CaPbMgTeO<sub>6</sub> in P2<sub>1</sub> by HSE06 => calculated least direct gap 4.73 eV
W<sub>2</sub>Se<sub>3</sub>S in P6<sub>3</sub>/mmc by HSE06 => calculated least direct gap 1.88 eV, calculated band gap with spin-orbit coupling 1.57 eV
BeB<sub>12</sub>N<sub>2</sub> in R-3m by HSE06 => calculated least direct gap 3.82 eV
BeZnSi2As4 in Pc by HSE06 => calculated least direct gap 1.88 eV, calculated band gap with spin-orbit coupling 1.56 eV, density 4.41 g/cm³, energy above competing phases 18 meV/atom
BiCu<sub>2</sub>SbS<sub>4</sub> in Pmc2<sub>1</sub> by HSE06 => calculated least direct gap 1.68 eV
WSiP<sub>3</sub> in R3m by HSE06 => calculated least direct gap 0.85 eV, calculated band gap with spin-orbit coupling 0.52 eV
SrMg<sub>2</sub>Ga<sub>2</sub>N<sub>4</sub> in P4/m by HSE06 => calculated least direct gap 2.87 eV, calculated band gap with spin-orbit coupling 2.86 eV
Li<sub>2</sub>AlNbO<sub>4</sub> in P6<sub>3</sub>/mmc by HSE06 => calculated least direct gap 2.78 eV, calculated band gap with spin-orbit coupling 2.72 eV
Sr<sub>3</sub>As<sub>8</sub>Te<sub>3</sub> in Pmn2<sub>1</sub> by HSE06 => calculated least direct gap 0.92 eV, calculated band gap with spin-orbit coupling 0.73 eV
AlAsS<sub>3</sub> in C2/m by HSE06 => calculated least direct gap 2.01 eV, calculated band gap with spin-orbit coupling 1.98 eV
Cs6PtGa4S10 in P-1 by HSE06 => calculated least direct gap 3.36 eV, calculated band gap with spin-orbit coupling 3.27 eV
CaNdAlTiO6 in Pc by HSE06 (remark: 4f levels left out) => calculated least direct gap 4.93 eV, calculated band gap with spin-orbit coupling 4.90 eV
KBe4P3 in P4/mmm by HSE06 => calculated least direct gap 1.64 eV
CoScCrO4 in Imma by HSE06 => calculated least direct gap 3.62 eV
CuO<sub>2</sub> in Pnnm by r²SCAN+U+rVV10 => calculated least direct gap 1.22 eV
Mg<sub>6</sub>GeO<sub>8</sub> in Cmmm by HSE06 => calculated least direct gap 6.05 eV, density 3.93 g/cm³, energy above competing phases 24 meV/atom
KCu2PSe4 in P213 by HSE06 => calculated least direct gap 1.81 eV
Ca<sub>3</sub>SnTe<sub>4</sub> in Pm-3m by HSE06 => calculated least direct gap 0.73 eV, calculated band gap with spin-orbit coupling 0.39 eV
CuSiB<sub>6</sub> in Cmce by HSE06 => calculated least direct gap 2.04 eV, density 3.67 g/cm³, energy above competing phases 36 meV/atom
BiCuOS in P4/nmm by HSE06 => calculated least direct gap 1.62 eV; vs expt.: band gap = 1.07 eV (powder, infrared diffuse reflectance)
In<sub>2</sub>Al<sub>4</sub>O<sub>9</sub> in P-3c1 by HSE06 => calculated least direct gap 5.15 eV
GeV<sub>2</sub>O<sub>7</sub> in C2/m by HSE06 => calculated least direct gap 1.65 eV, calculated band gap with spin-orbit coupling 1.48 eV
LaBe<sub>3</sub>N<sub>3</sub> in Pm-3n by HSE06 => calculated least direct gap 3.03 eV, calculated band gap with spin-orbit coupling 2.68 eV
Sc<sub>6</sub>WO<sub>12</sub> in R-3 by HSE06 => calculated least direct gap 4.83 eV